formula, space group, case, functional, remark, result, expt.
InAl2N3, P3m1, at 3 GPa, r2SCAN, -, length of lattice vector a 3.208 Å; unit-cell edge length c 7.987 Å; density 4.917 g cm⁻³; mean nearest-neighbor separation 1.909 Å; d_min(Al–first shell) 1.844 Å; longest Al–neighbour distance in the first coordination sphere 1.946 Å, -
Zr2SnS6, C2/m, -, r²SCAN+rVV10, -, length of lattice vector a 13.39 Å; lattice parameter b 3.662 Å; unit-cell edge length c 8.764 Å; density 3.939 g cm⁻³; mean nearest-neighbor separation 2.538 Å; conventional unit cell angle β 104.6 deg, -
ordered In₁.₅Ga₀.₅NAs, Cm, -, r2SCAN, -, length of lattice vector a 12.38 Å; lattice parameter b 3.850 Å; unit-cell edge length c 6.743 Å; density 6.195 g cm⁻³; mean nearest-neighbor separation 2.199 Å; conventional unit cell angle β 99.13 deg, -
ordered Ba₀.₅Ca₀.₅AuBi, C2/m, -, PBEsol, -, length of lattice vector a 8.348 Å; lattice parameter b 4.822 Å; unit-cell edge length c 8.467 Å; density 9.640 g cm⁻³; mean nearest-neighbor separation 3.003 Å; average nearest-neighbor distance around Au (CN = 3) 2.813 Å, -
Ti2Ta2Cr, P-1, -, r2SCAN, -, length of lattice vector a 3.119 Å; lattice parameter b 5.344 Å; unit-cell edge length c 5.326 Å; density 10.42 g cm⁻³; mean nearest-neighbor separation 2.620 Å; average nearest-neighbor distance around Cr (CN = 8) 2.624 Å, -
2H-AlP, -, ε_biax = +1% in the (0001) plane, r2SCAN, -, length of lattice vector a 3.901 Å; unit-cell edge length c 6.317 Å; density 2.312 g cm⁻³; mean nearest-neighbor separation 2.380 Å; d_min(Al–first shell) 2.380 Å; longest Al–neighbour distance in the first coordination sphere 2.383 Å, "unstrained AlP (cubic, F-43m): density 2.4 g/cm³ (300 K)"
Ni₂Nb, Cmcm, -, r2SCAN, -, length of lattice vector a 7.802 Å; lattice parameter b 4.489 Å; unit-cell edge length c 4.445 Å; density 8.972 g cm⁻³; mean nearest-neighbor separation 2.532 Å, -
kesterite-type SnZnCu₂S₄, -, -, r2SCAN, -, length of lattice vector a 5.414 Å; unit-cell edge length c 10.82 Å; density 4.601 g cm⁻³; mean nearest-neighbor separation 2.322 Å, "a = 5.434 Å (tetragonal), density 4.56 g/cm³ (kesterite)"
HfTiTe4, P2/m, at 3 GPa, r²SCAN+D3(BJ), -, length of lattice vector a 6.377 Å; lattice parameter b 3.796 Å; unit-cell edge length c 6.599 Å; density 7.658 g cm⁻³; mean nearest-neighbor separation 2.772 Å; d_min(Ti–first shell) 2.755 Å, "HfTiTe4 (P2/m): c = 6.578 Å (X-ray diffraction, on the paper's own axes)"
VB, I4₁/amd, -, r2SCAN, -, length of lattice vector a 2.989 Å; unit-cell edge length c 16.05 Å; density 5.721 g cm⁻³; mean nearest-neighbor separation 2.011 Å, VB (Cmcm): density 5.6 g/cm³
ordered Rb₀.₅K₀.₅AuSe₀.₅S₀.₅, Amm2, -, r2SCAN, -, length of lattice vector a 6.719 Å; lattice parameter b 6.611 Å; unit-cell edge length c 8.201 Å; density 5.739 g cm⁻³; mean nearest-neighbor separation 2.685 Å; average nearest-neighbor distance around Se (CN = 2) 2.438 Å, -
cubic CaCsBr₃, -, -, r2SCAN, -, length of lattice vector a 5.712 Å; density 3.676 g cm⁻³; mean nearest-neighbor separation 3.093 Å; d_min(Ca–first shell) 2.856 Å; longest Ca–neighbour distance in the first coordination sphere 2.856 Å, a = 5.69 Å; CaCsBr3 (Pm-3m): density 3.72 g/cm³ (Eu2+-doped)
Sc2InGaN4, R3m, -, r2SCAN, -, length of lattice vector a 3.174 Å; unit-cell edge length c 30.78 Å; density 6.132 g cm⁻³; mean nearest-neighbor separation 2.217 Å, -
PbB₂SnO₆, R-3, uniaxially strained by +2% along [0001], r2SCAN, -, length of lattice vector a 4.955 Å; unit-cell edge length c 17.27 Å; density 6.017 g cm⁻³; mean nearest-neighbor separation 1.565 Å; d_min(B–first shell) 1.376 Å; longest B–neighbour distance in the first coordination sphere 1.376 Å, -
PtVGe, P2₁/m, -, PBEsol, -, length of lattice vector a 4.007 Å; lattice parameter b 3.374 Å; unit-cell edge length c 6.425 Å; density 12.39 g cm⁻³; mean nearest-neighbor separation 2.544 Å; conventional unit cell angle β 100.4 deg, -
ordered Cs₀.₅K₀.₅Br₀.₅I₀.₅, R3m, uniaxially strained by -1% along [0001], r2SCAN, -, length of lattice vector a 5.075 Å; unit-cell edge length c 24.99 Å; density 3.385 g cm⁻³; mean nearest-neighbor separation 3.496 Å; d_min(Br–first shell) 3.403 Å; longest Br–neighbour distance in the first coordination sphere 3.636 Å, -
InAl2BP4, P3m1, -, r2SCAN, -, length of lattice vector a 3.779 Å; unit-cell edge length c 12.67 Å; density 3.217 g cm⁻³; mean nearest-neighbor separation 2.252 Å, -
ordered Mg₀.₂₅Hg₀.₂₅Zn₀.₅S, R3m, ε_biax = +1.2% in the (0001) plane, HSE06, -, length of lattice vector a 4.006 Å; unit-cell edge length c 38.71 Å; density 4.481 g cm⁻³; mean nearest-neighbor separation 2.398 Å; d_min(Mg–first shell) 2.447 Å; longest Mg–neighbour distance in the first coordination sphere 2.453 Å, -
ordered Ga₀.₅Al₀.₅P, P-4m2, -, r2SCAN, -, length of lattice vector a 3.864 Å; unit-cell edge length c 5.457 Å; density 3.233 g cm⁻³; mean nearest-neighbor separation 2.364 Å; d_min(Ga–first shell) 2.367 Å; longest Ga–neighbour distance in the first coordination sphere 2.367 Å, -
YLa₃O, Pm-3m, 0.5 GPa, r2SCAN, -, length of lattice vector a 5.177 Å; density 6.244 g cm⁻³; mean nearest-neighbor separation 2.803 Å; d_min(O–first shell) 2.588 Å; longest O–neighbour distance in the first coordination sphere 2.588 Å; volumetric change -0.943 %, -
AlCuCOCl₄, P-1, uniaxially strained by +1% along [100], r²SCAN+D3(BJ), -, length of lattice vector a 6.757 Å; lattice parameter b 6.901 Å; unit-cell edge length c 8.484 Å; density 2.347 g cm⁻³; mean nearest-neighbor separation 1.848 Å; d_min(Cu–first shell) 1.802 Å, "AlCuCOCl4 (P-1): a = 6.875, b = 7.009, c = 8.736 Å (single crystal, 298 K, single-crystal X-ray diffraction, on the paper's own axes)"
SnGe, P3m1, at 1.5 GPa, r2SCAN, -, length of lattice vector a 4.296 Å; unit-cell edge length c 10.62 Å; density 5.618 g cm⁻³; mean nearest-neighbor separation 2.608 Å; d_min(Sn–first shell) 2.617 Å; longest Sn–neighbour distance in the first coordination sphere 2.731 Å, -
CuAl2-type NiTa₂, -, -, r2SCAN, -, length of lattice vector a 6.189 Å; unit-cell edge length c 4.842 Å; density 15.06 g cm⁻³; mean nearest-neighbor separation 2.556 Å; d_min(Ta–first shell) 2.624 Å; longest Ta–neighbour distance in the first coordination sphere 3.293 Å, "a = 6.216, c = 4.872 Å (diffraction)"
HfSnO₃, R3m, ε_biax = -3% in the (0001) plane, r2SCAN, -, length of lattice vector a 5.692 Å; unit-cell edge length c 7.453 Å; density 8.223 g cm⁻³; mean nearest-neighbor separation 2.038 Å; d_min(Sn–first shell) 2.217 Å; longest Sn–neighbour distance in the first coordination sphere 2.217 Å, -
SnIn₄O₈, C2/m, uniaxially strained by -0.8% along [001], r2SCAN, doubtful: two programs disagree under PBEsol, length of lattice vector a 13.30 Å; mean transverse strain ε_trans 0.539 %, -
ordered Hg₀.₈Zn₀.₂S₀.₈Se₀.₂, R3m, -, r2SCAN, -, length of lattice vector a 4.148 Å; unit-cell edge length c 51.01 Å; density 7.045 g cm⁻³; mean nearest-neighbor separation 2.500 Å, -
1T-HfS₂, P-3m1, -, r²SCAN+D3(BJ), -, length of lattice vector a 3.630 Å; unit-cell edge length c 5.877 Å; density 6.007 g cm⁻³; mean nearest-neighbor separation 2.540 Å; average nearest-neighbor distance around S (CN = 3) 2.540 Å, "a = 3.632 Å (CdI2 type), density 6.03 g/cm³"
CdS, R3m, -, PBEsol, -, length of lattice vector a 4.120 Å; unit-cell edge length c 60.48 Å; density 4.856 g cm⁻³; mean nearest-neighbor separation 2.522 Å, "CdS (hexagonal, P63mc): density 4.826 g/cm³ (single crystal, 298 K)"
GaN, -, uniaxially strained by +1.2% along [1-100], r2SCAN, -, length of lattice vector a 3.214 Å; unit-cell edge length c 5.183 Å; density 6.043 g cm⁻³; mean nearest-neighbor separation 1.953 Å; d_min(Ga–first shell) 1.953 Å; longest Ga–neighbour distance in the first coordination sphere 1.958 Å, "GaN (wurtzite, P63mc): a = 3.189, c = 5.186 Å (single crystal, 5e+19 carriers per cm³, 298 K, high-pressure grown platelets); unstrained GaN (wurtzite, P63mc): density 6.15 g/cm³ (300 K)"
IrSb3, Im-3, -1.6% biaxial strain in the (111) plane, r2SCAN, -, length of lattice vector a 9.265 Å; density 9.318 g cm⁻³; mean nearest-neighbor separation 2.613 Å; d_min(Ir–first shell) 2.612 Å; longest Ir–neighbour distance in the first coordination sphere 2.633 Å; ε⊥ (normal to the (111) plane) 1.171 %, "unstrained IrSb3 (skutterudite, Im-3): a = 9.256 Å, density 9.35 g/cm³"
IrCdNaH₆, F-43m, -, HSE06, -, length of lattice vector a 6.957 Å; density 6.583 g cm⁻³; mean nearest-neighbor separation 1.837 Å; d_min(Cd–first shell) 2.461 Å; longest Cd–neighbour distance in the first coordination sphere 2.461 Å, -
GaCsPH, P3m1, -, r2SCAN, -, length of lattice vector a 3.999 Å; unit-cell edge length c 6.646 Å; density 4.232 g cm⁻³; mean nearest-neighbor separation 2.113 Å, -